First-principles data

According to HSE06+D3, AlLaAs2 (space group I-42d) has a magnetic moment of 0.00 μB per atom.
According to DFT (r2SCAN), Ta2Zr7N9 (space group Fm-3m) has a bulk modulus K of 281 GPa.
According to DFT (r2SCAN), GaMnFe2 (space group P4/nmm) has a density of 7.35 g/cm³, a decomposition energy ΔEd (compound minus competing phases) of 180 meV atom⁻¹, a cohesive energy of 3.81 eV per atom and a density of states at the Fermi energy of 0.64 per eV per atom.
At the DFT (r2SCAN) level, GaInCd2Ge2N6 (space group P1) shows a cell volume per atom of 13.2 Å^3/atom.
At the DFT (r2SCAN) level, HfZnN2 (space group Pm) shows a cell volume per atom of 12.5 Å^3/atom.
According to r²SCAN+rVV10, Zr9Sc4S24 (space group C2/m) has a calculated energy band gap of 0.99 eV.
At the r²SCAN+rVV10 level, bixbyite scandium oxide shows a CBM effective mass of 1.15 mₑ.
At the DFT (r2SCAN) level, TaMg2Ag3O6 (space group P63/mcm) shows a magnetic moment of 0.00 μB per atom.
At the DFT (r2SCAN) level, Zr2Cr2GeO12 (space group Pbcn) shows an enthalpy of formation of -2.42 eV per atom.
According to DFT (r2SCAN), the (100) surface of perovskite CuNdO3 (space group Pnma) has a surface energy γ of 1.38 J/m2.
At the DFT (r2SCAN) level, the (100) surface of Co6Fe5Si (space group Immm) shows a surface energy γ of 2.56 J/m2.
At the DFT (r2SCAN) level, V6Sc3C8 (space group P31m) shows an enthalpy of formation of -0.63 eV per atom.
According to DFT (r2SCAN), L12 yttrium trialuminide has a density of 3.69 g/cm³, a decomposition energy ΔEd (compound minus competing phases) of 29 meV atom⁻¹, a cohesive energy of 4.16 eV per atom and a density of states at the Fermi energy of 0.27 per eV per atom. In experiments on YAl3 (hexagonal, high-temperature), the density is 3.6 g/cm³.
According to DFT (r2SCAN), the (20-1) surface of GaTa3Ge4As (space group C2) has a work function φ of 4.34 eV.
According to HSEsol, SnBe7CdCu16Si7Te32 (space group Cm) has a cell volume per atom of 25.1 Å^3/atom.
According to DFT (r2SCAN), InScNa2Se4 (space group P2/m) has a density of 4.59 g/cm³, a decomposition energy ΔEd (compound minus competing phases) of 17 meV atom⁻¹ and a cohesive energy of 3.75 eV per atom.
According to DFT (r2SCAN), Mg3Rb9H14F (space group I4/mcm) has a density of 2.58 g/cm³, a decomposition energy ΔEd (compound minus competing phases) of 20 meV atom⁻¹ and a cohesive energy of 2.17 eV per atom.
According to DFT (r2SCAN), SnAgLa3S7 (space group P63) has a magnetic moment of 0.00 μB per atom.
According to r²SCAN+rVV10, Bi7Se11 (space group R-3m) has a G-modulus of 15 GPa and a Young's modulus of elasticity of 40 GPa.
According to DFT (r2SCAN), the (100) surface of AlTaO4 (space group I41md) has an ionization potential of 7.99 eV.
According to DFT (r2SCAN), CaNa2Si3B3 (space group P63/mcm) has a bulk modulus K of 83 GPa.
According to DFT (r2SCAN), Sc6B8NCl (space group R3m) has a G-modulus of 141 GPa and a Young's modulus of elasticity of 327 GPa.
At the hybrid DFT (HSE06) level, Li2WO4·H2O (space group Ama2) shows a calculated Eg^dir of 6.93 eV and a calculated band gap with SOC of 6.85 eV.
According to hybrid DFT (HSE06), ScWN3 (space group R3c) has a magnetic moment of 0.00 μB per atom.
At the r²SCAN+rVV10 level, Li3SiTe3 (space group P-31m) shows a G-modulus of 7 GPa and a Young's modulus of elasticity of 19 GPa.
According to DFT (r2SCAN), the (010) surface of Au4Pd5Sc (space group Cmmm) has a surface energy γ of 1.02 J/m2.
At the r²SCAN+rVV10 level, Mg3HgSe4 (space group Pm-3m) shows a G-modulus of 37 GPa and a Young's modulus of elasticity of 93 GPa.
According to DFT (r2SCAN), Ni2Zr4O (space group Fd-3m) (remark: the magnetic order is undecided) has a maximum local moment m_max of 0.18 Bohr magnetons, a magnetic polarization J of 0.07 T and a Fermi-level spin polarization magnitude of 47 %.
According to DFT (r2SCAN), HfTiW4Au2 (space group Pmma) has a bulk modulus K of 220 GPa.
According to DFT (r2SCAN), NaGeNbO5 (space group P21/c) has a cell volume per atom of 12.9 Å^3/atom. When NaGeNbO5 (P21/c) is measured, the volume is 12.87 Å³/atom (diffraction).
According to DFT (r2SCAN), MoTa4C5 (space group P63/mmc) has a G-modulus of 211 GPa and a Young's modulus of elasticity of 524 GPa.
At the hybrid DFT (HSE06) level, GeTa2Te4 (space group P21/c) shows a calculated Eg^dir of 0.49 eV and a calculated band gap with SOC of 0.00 eV.